Computed values

We ran LDA on Mg3Ga (No. 221) (remark: without LO-TO splitting) and found that its highest-frequency Γ mode without LO–TO splitting is 281 1/cm.
We ran HSE06+D3(BJ) on 2H-tantalum disulphide (No. 194) (remark: without LO-TO splitting) and found that its highest-frequency Γ mode without LO–TO splitting is 422 1/cm. In experiments on it, the highest zone-centre phonon is 404 cm⁻¹ (2H, single crystal, 300 K, Raman spectroscopy).
We ran PBEsol on ferroelectric LiTaO3 (R3c) (-0.8% biaxial strain in the (10-10) plane) (remark: without LO-TO splitting) and found that its highest-frequency Γ mode without LO–TO splitting is 909 1/cm.
When VRuF6 (No. 148) is calculated with PBEsol (remark: without LO-TO splitting), the highest-frequency Γ mode without LO–TO splitting is 536 1/cm.